- 2H-WS2 in P63/mmc, sheet, 3 layers: HSE06@PBE calculated E$_{gap}$ 1.74 eV [experiment: WS2 (2H monolayer, P63/mmc): band gap 2.26 eV (monolayer, UV-vis absorption)]
- CaMg$_{2}$Sb$_{2}$ (0001) in P$\bar{3}$m1, no. 164, film 22.4 angstroms in thickness: HSE06@PBE calculated E$_{gap}$ 1.70 eV
- CdO$_{4}$Pb$_{3}$ in P4mm, no. 99: HSE06@PBE calculated E$_{gap}$ 2.39 eV
- CoNiSi$_{2}$ (110) in Pmm2, no. 25, film 8.6 angstroms in thickness: r2SCAN+rVV10 calculated E$_{gap}$ 0.00 eV